DFT results

At the r2SCAN level, the (001) surface of β-RuP4 (space group P-1) (11.7 Å film) (remark: doubtful: it includes the strain energy of another functional's geometry) shows a surface energy σ of 1.55 J/m^2. Measurements on TiO2 (P42/mnm) find a volume of 10.41 Å³/atom (diffraction). At the MACE-MPA-0+D3(BJ) (machine-learned potential) level, rutile titanium dioxide (space group P4<sub>2</sub>/mnm, tetragonal) shows a V/N of 10.5 Å^3/atom. At the PBE level, monoclinic Cd<sub>2</sub>Hg<sub>2</sub>Mg<sub>3</sub>ZnSe<sub>8</sub> (space group Cm, monoclinic) shows a formation energy per atom of -0.76 eV atom⁻¹. At the PBE+D3 level, tetragonal ordered Al<sub>0.5</sub>In<sub>0.5</sub>N (space group P4/mmm, tetragonal) (remark: doubtful: the cell and its end members may not have kept one structure) shows an excess enthalpy over a mechanical mixture of Fm-3m AlN and Fm-3m InN of 324.8 meV atom⁻¹. At the PBE level, a neutral oxygen vacancy (site 2 of 2) in rhombohedral ordered In<sub>0.5</sub>Ga<sub>1.5</sub>O<sub>3</sub> (space group R3, rhombohedral) (supercell size: 40 atoms, reference: pure elements) shows a formation energy E<sub>f</sub> of 3.74 eV. At the LDA level, the (0 1 0) face of monoclinic ordered CdS<sub>0.75</sub>Se<sub>0.25</sub> (space group Cm, monoclinic) (10.6 Å slab) shows an ionisation energy of 6.18 eV. As measured, Sr3CdIrO6 (R-3c) has a = 9.657 Å (powder). At the LDA level, rhombohedral Sr<sub>3</sub>CdIrO<sub>6</sub> (space group R-3c, rhombohedral) shows a lattice parameter a of 9.409 Å and a cell length c of 11.58 Å. According to PBE, a neutral Ta vacancy in TaWSSe3 (space group P3m1) (24-atom cell) has a N(E) within ~0.4 eV of E<sub>F</sub> of 0.292 states/eV per atom. According to optB88-vdW, tetragonal ordered Cd<sub>0.5</sub>Hg<sub>0.5</sub>Te (space group P-4m2, tetragonal) has a V/N of 37.0 Å^3/atom. According to SCAN, Fe substituting for Cr in Cr (space group Im-3m) (1 in 32) (remark: doubtful: it includes the strain energy of another functional's geometry) has a ΔE<sub>sub</sub> of 0.47 eV. At the PBE level, the (110) surface of SnGe (space group F-43m) (8.6 Å film, hydrogen-capped) shows an electron affinity χ of 3.98 eV. According to PBE+D3, Zn4Te2SeS (space group P-42m) has a V/N of 24.5 Å^3/atom. According to EAM (force field), the (11-20) face of hexagonal AlCu (space group P-6m2, hexagonal) (9.8 Å slab) has a surface energy σ of 1.45 J/m^2. At the PBEsol level, tin-site bismuth in cubic Nb<sub>4</sub>Co<sub>4</sub>Sn<sub>3</sub>Pb (space group P-43m, cubic) (substituted fraction x = 1/6) (remark: doubtful) shows a net spin magnetization integrated over the cell of 0.363 μB and a largest local spin magnetic moment μ<sub>spin</sub> of 0.039 μB. At the rev-vdW-DF2 level, monoclinic Mo<sub>3</sub>PtSSe<sub>4</sub>Te<sub>3</sub> (space group Pm, monoclinic) shows a V/N of 22.5 Å^3/atom. According to PET-OMat-S (machine-learned potential), CaNiZnP2 (space group I-4m2) has a lowest zone-center optical phonon frequency (negative if imaginary) of 28.61 cm^-1. According to PBEsol, the (0 1 0) face of orthorhombic FeNiB<sub>2</sub> (space group Amm2, orthorhombic) (8.6 Å slab) has a net magnetization of 0.27 μB per atom. At the SevenNet-l3i5 (machine-learned potential) level, rhombohedral SrCa<sub>3</sub>Sc<sub>2</sub>Ru<sub>2</sub>O<sub>12</sub> (space group R3, rhombohedral) shows a B<sub>0</sub> of 142 GPa. At the HSE06@PBE level, a neutral H interstitial in YAlO3 (space group R32) (40-atom cell) shows a calculated widest gap in the density of states around E<sub>F</sub> of 4.675 eV, a calculated HOMO-LUMO energy gap ΔE<sub>HL</sub> of 1.120 eV, a net spin magnetization integrated over the cell of 1 μB and a largest local spin magnetic moment μ<sub>spin</sub> of 0.157 μB. According to revPBE, a neutral bromine vacancy in cubic Sr<sub>4</sub>SiIBr<sub>3</sub> (space group P-43m, cubic) (supercell size: 36 atoms, reference: pure elements) (remark: doubtful: it includes the strain energy of another functional's geometry) has a formation energy E<sub>f</sub> of 3.30 eV. According to PBE, a neutral hydrogen interstitial in rock salt tantalum carbide (cell size N<sub>atoms</sub> = 32) has a largest displacement of a host atom of 0.161 Å. At the PET-OMat-S (machine-learned potential) level, Zn2AlCr3S8 (space group R-3m) shows a G<sub>H</sub> of 38.66 GPa, a polycrystalline Young's modulus (Hill) of 100.8 GPa, a frequency of the highest optical mode at Γ in the computed cell of 389.6 cm^-1, an excess enthalpy over a mechanical mixture of I41/amd ZnCr<sub>2</sub>S<sub>4</sub> and I41/amd ZnAl<sub>2</sub>S<sub>4</sub> of -0.305 meV atom⁻¹, an isotropic Poisson ratio (VRH) of 0.304 and a polycrystalline longitudinal sound velocity of 6.062 km/s. At the PBE+D3(BJ) level, trigonal InAlCO (space group P3m1, trigonal) (remark: doubtful: it includes the strain energy of another functional's geometry) shows a formation energy per atom of -0.61 eV atom⁻¹. According to HSE06@PBE, the (001) surface of Na2CdSnS4 (space group I-42m) (9.9 Å film) has an ionisation energy of 6.79 eV.